{"compound": "Ir2ClBr5", "space_group": "Amm2", "method": "PET-OMAD-S (machine-learned potential)", "remark": "doubtful: it includes the strain energy of another functional's geometry", "formation energy [eV per atom]": -0.37}
{"compound": "B2MnNb2", "space_group": "P4/mbm", "method": "PBEsol", "formation energy [eV per atom]": -0.70}
{"compound": "ScNbO4", "space_group": "P-4m2", "system": "at 20 GPa", "method": "PBE", "volume [Å³ per atom]": 9.8}
{"compound": "Mo7Ta", "space_group": "C2/m", "system": "under an applied pressure of 16 GPa", "method": "PET-OMAD-S (machine-learned potential)", "volume [Å³ per atom]": 14.7}
{"compound": "InLuN2", "space_group": "P3m1", "system": "same cell size and shape as ScInN2", "method": "LDA", "remark": "without LO-TO splitting", "highest zone-center phonon [cm⁻¹]": 606}
{"compound": "AlLaO6Sc2", "space_group": "R3", "system": "under an applied pressure of 12 GPa", "method": "PBE", "volume [Å³ per atom]": 11.5}
{"compound": "CoAg", "space_group": "P-6m2", "method": "PBEsol", "volume [Å³ per atom]": 13.8}
{"compound": "B20 MnSi", "method": "PET-OMat-S (machine-learned potential)", "volume [Å³ per atom]": 11.6, "lab value": "volume = 11.84 Å³/atom (diffraction)"}
{"compound": "ordered CoGe0.5Si0.5", "space_group": "Pmn21", "method": "LDA", "magnetic moment [μB per atom]": 0.00}
{"compound": "Sr3ZrSn2O9", "space_group": "Cmmm", "method": "MACE-MPA-0 (machine-learned potential)", "volume [Å³ per atom]": 14.2}
{"compound": "MnCoPt3Ni3", "space_group": "P-4m2", "system": "-1.5% biaxial strain in the (001) plane", "method": "LDA", "computed band gap [eV]": 0.00}
{"compound": "Ba2F3Ir2N3", "space_group": "Fmm2", "method": "PBE", "density [g/cm³]": 6.341, "mean distance to the nearest neighbour [Å]": 2.237, "lattice constant a [Å]": 7.884, "lattice constant c [Å]": 7.330, "mean distance from the Ir site to its 3 nearest neighbours [Å]": 1.838}
{"compound": "N8Si3Zr3", "space_group": "R3", "method": "TPSS", "electron effective mass [electron masses]": 1.04}
{"compound": "ordered MgS0.5Se0.25Te0.25", "space_group": "P3m1", "system": "ε_biax = -4.5% in the (0001) plane, all other strains zero", "method": "PBE", "mean distance to the nearest neighbour [Å]": 2.462, "shortest distance from Te to its first shell of neighbours [Å]": 2.657, "longest distance from Te to its first shell of neighbours [Å]": 2.727}
{"compound": "ordered Ga0.125Al0.875As", "space_group": "P-4m2", "system": "biaxial ε∥ = +1%, (001) plane", "method": "PBEsol", "volume [Å³ per atom]": 23.0}
{"compound": "NaPb", "space_group": "P4/mmm", "method": "PBEsol", "density of states within about 0.2 eV of the Fermi level [states/eV per atom]": 0.461, "mean Fermi velocity [10⁵ m/s]": 10.46}